## AlP, slab cut parallel to the (110) plane, roughly 10 Å in thickness, outermost P sites occupied by As
GGA-PBEsol results
EA: 4.74 eV

## orthorhombic GaIn3P4 [Amm2, no. 38], neutral P-on-Ga antisite defect, 32 atoms/cell
r²SCAN results
calculated largest gap near EF: 0.339 eV
calculated ε(lowest unoccupied) − ε(highest occupied): 0.339 eV
observed: In0.75Ga0.25P (P63mc): band gap 1.6 eV (nanostructure, 10 K, photoluminescence assigned to band-to-band emission)